brianite (Na2CaMg(PO4)2): theory against experiment

Volume. Calculations give 11.26 Å³/atom with r²SCAN. Measurements give 11.32 Å³/atom (diffraction).

Density. Calculations give 3.16 g/cm³ with r²SCAN. Experiment gives 3.17 g/cm³ (brianite, X-ray density), 3.1 g/cm³ (brianite, synthetic), 3 g/cm³ (brianite) and 3.127 g/cm³ (brianite, calculated from X-ray cell).